Simulation summary

crystal & symmetry & system & theory & volume [Å^3/atom] & expt. \\
\hline
Nb2W5 & R-3m, No. 166 & -2% equibiaxial strain in (11-20) & DFT-PBEsol & 16 & - \\
Cu4ZnCdSn2S8 & C2, No. 5 & -2% equibiaxial strain in (001) & hybrid DFT (HSE06) & 20 & - \\
CdZnTe2 & Pm & - & PET-MAD-S 1.6+D3(BJ) (machine-learned potential) & 31 & - \\
CoCuO4 & I41md & at 4 GPa & DFT-PBEsol & 9 & - \\
Ge6Se5Te & C2/m, No. 12 & uniaxial [010] strain of -1% & BEEF-vdW & 25 & - \\
Ti5Cu3Ga2 & P3m1 & - & DFT-PBEsol & 15 & - \\
PbBi2Te2Se2 & P2/m, No. 10 & uniaxial [100] strain of -1.5% & r2SCAN+rVV10 & 32 & - \\
Pd4Te3SeBr8 & Cm, No. 8 & - & MACE-MPA-0+D3(BJ) (machine-learned potential) & 26 & - \\
C28H16S2 & P2_1/c, No. 14 & - & HSE06+D3(BJ) & 10 & volume 10.14 Å³/atom (113 K, diffraction) \\
AlGaS3 & Pmm2 & - & PET-OMAD-S (machine-learned potential) & 21 & - \\
Zr6CuBi2 & P-62m, No. 189 & - & vdW-DF-cx & 22 & - \\
In3Ga4N3As4 & R3m, No. 160 & - & DFT (r2SCAN) & 20 & - \\